DFT results

When trigonal NiBi2 (P31m, no. 157) is calculated with DFT-PBE, the density of states N(E) averaged over approximately EF ± 0.2 eV is 0.431 states/eV per atom, the modulus of rigidity (Hill average) is 15.00 GPa, the Young's modulus (Voigt–Reuss–Hill average) is 39.98 GPa, the elastic constant C11 is 85.98 GPa, the elastic constant C12 is 35.50 GPa and the elastic constant C13 is 24.27 GPa.
We ran DFT-r2SCAN on trigonal InGa3Al2Sb6 (P3m1, no. 156) (remark: doubtful: the gap is so narrow that the bands may be inverted) and found that its average electron effective mass is 0.03 m₀.
We ran PET-OMat-S (machine-learned potential) on tetragonal Be2Ta3 (P4/mbm, no. 127) and found that its average volume per atom is 14.2 Å3/atom.
When cubic Sb (Fm-3m, no. 225) is calculated with DFT-PBE, the density of states N(E) averaged over approximately EF ± 0.2 eV is 0.720 states/eV per atom and the Fermi-surface average of vF is 13.46 10⁵ m/s.
When orthorhombic PdAuSn8 (C222, no. 21) (-1.5% biaxial strain in the (100) plane) is calculated with DFT-PBE, the average volume per atom is 25.3 Å3/atom.
When hexagonal In2GaAlO6 (P-6m2, no. 187) is calculated with DFT-PBEsol, the lowest optical-branch frequency at the BZ center (negative for an imaginary mode) is 87.41 1/cm, the relative permittivity εr (electronic contribution, averaged over directions) is 4.231, the mean long-wavelength refractive index is 2.057 and the birefringence Δn (ne − no) is -0.022.
We ran DFT-PBEsol on trigonal CdZnO2 (P3m1, no. 156) (-1.5% biaxial strain in the (0001) plane) and found that its average volume per atom is 13.7 Å3/atom.
We ran DFT-PBEsol on SnC2O6 (C2) (remark: doubtful) and found that its modulus of rigidity (Hill average) is 25.10 GPa, its Young's modulus (Voigt–Reuss–Hill average) is 69.42 GPa, its Hill-averaged Poisson ratio is 0.383, its longitudinal sound velocity vl (polycrystalline) is 5.438 km s⁻¹, its transverse elastic wave velocity in the polycrystal is 2.370 km s⁻¹ and its θD^el is 371.6 K.
When orthorhombic PtPd2GaAl2 (Cmmm, no. 65) is calculated with DFT-PBE, the ρ_calc is 9.951 g/cc, the mean distance to the closest neighbouring atom is 2.650 Å, the unit-cell edge length a is 4.371 Å, the b-axis lattice constant is 13.08 Å, the unit-cell edge length c is 3.104 Å and the average of the 14 shortest interatomic distances from the Pd site is 2.851 Å.
We ran DFT-PBEsol on InGa4AlP6 (R3) (remark: doubtful) and found that its relative permittivity εr (electronic contribution, averaged over directions) is 10.20 and its mean long-wavelength refractive index is 3.194.
When Rb2SiBrI5 (I4mm) is calculated with DFT-PBEsol (remark: without LO-TO splitting), the highest-frequency Γ mode without LO–TO splitting is 318 1/cm.
When Ag3In (P-3m1) is calculated with DFT-PBEsol (remark: doubtful), the density of states N(E) averaged over approximately EF ± 0.2 eV is 0.259 states/eV per atom and the Fermi-surface average of vF is 11.82 10⁵ m/s.
We ran r²SCAN0 on Li3LaBi2 (P-3m1) (-2% biaxial strain in the (0001) plane) and found that its calculated Eg is 1.04 eV.
When Ba2Hf2N3F3 (P-4m2) is calculated with HSE06@PBE, the calculated Eg is 3.56 eV.
We ran DFT-PBE on tetragonal Pb2SSe (P4/mmm, no. 123) and found that its calculated Eg is 0.36 eV. Experimentally, PbS0.5Se0.5 (alloy, Fm-3m) has a band gap of 0.33 eV (300 K).
We ran DFT-PBEsol on rhombohedral RuCo (R-3m, no. 166) (remark: not the ground state) and found that its density of states N(E) averaged over approximately EF ± 0.2 eV is 1.382 states/eV per atom, its Fermi-surface average of vF is 4.054 10⁵ m/s, its spin polarization near the Fermi level is -17.67 % and its largest on-site spin moment is 1.146 Bohr magnetons.
We ran DFT-PBE on tetragonal V3PdHg8 (P4/mmm, no. 123) and found that its average volume per atom is 20.1 Å3/atom.
When K2Sr8Si3S5 (Fmm2) is calculated with DFT-PBE, the average volume per atom is 30.4 Å3/atom.
When wurtzite GaAs (P63mc) is calculated with GW (G0W0 from PBE), the calculated Eg is 1.27 eV. In the lab, GaAs (phase not stated) shows a band gap of 1.43 eV (E0 gap).
When monoclinic Ni8GeSi7 (Pm, no. 6) (-3% biaxial strain in the (100) plane) is calculated with DFT (LDA), the density of states N(E) averaged over approximately EF ± 0.4 eV is 0.272 states/eV per atom.
We ran Stillinger-Weber (force field) on trigonal Cd3S2Se (P3m1, no. 156) (-1% biaxial strain in the (10-10) plane) and found that its energy relative to the unstrained structure is 2.023 meV atom⁻¹ and its mean in-plane stress σ∥ (positive = tensile) is -1.283 GPa.
We ran DFT (LDA) on BeCl2 (P-3m1) and found that its modulus of rigidity (Hill average) is 17.65 GPa, its Young's modulus (Voigt–Reuss–Hill average) is 45.38 GPa, its relative total energy (Ibam phase taken as zero) is 172.8 meV atom⁻¹ and its Hill-averaged Poisson ratio is 0.285.
When Cu3IBr2 (P-3m1) is calculated with DFT-r2SCAN, the average volume per atom is 20.6 Å3/atom.
When AgTaO3 (Pm-3m) (-2% biaxial strain in the (001) plane) is calculated with CHGNet 0.3.0 (machine-learned potential) (remark: without LO-TO splitting), the highest-frequency Γ mode without LO–TO splitting is 585 1/cm.